First-principles data

HSE06@PBE gives ZnSnO2 (P4mm) a theoretical smallest direct gap of 2.634 eV.

r2SCAN predicts that NaLiS2 (P63/mmc) has a theoretical smallest direct gap of 1.286 eV.

HSE06 predicts that TlTaO3 (Pbcm) has a theoretical smallest direct gap of 4.166 eV.

PBE predicts that SnSi5Ge6 (P-4m2) (+2.25% shear strain between [110] and [001]) has a theoretical smallest direct gap of 0.313 eV.

LDA predicts that ilmenite NaSbO3 (R-3) (-0.5% biaxial strain in the (0001) plane) has a theoretical smallest direct gap of 2.855 eV. As measured, unstrained NaSbO3 (ilmenite, R-3) has a band gap of 3.6 eV.

rSCAN predicts that GaBNP (P3m1) has a theoretical smallest direct gap of 0.733 eV.

HSE06@PBE predicts that ordered In0.5GaAl0.5O3 (R3) has a theoretical smallest direct gap of 4.439 eV.

PBEsol+D3(BJ) gives Bi2STe2 (R3m) a theoretical smallest direct gap of 0.523 eV. In the lab, Bi2STe2 (R-3m) shows a band gap of 0.22 eV (polycrystal, from the Seebeck coefficient against temperature).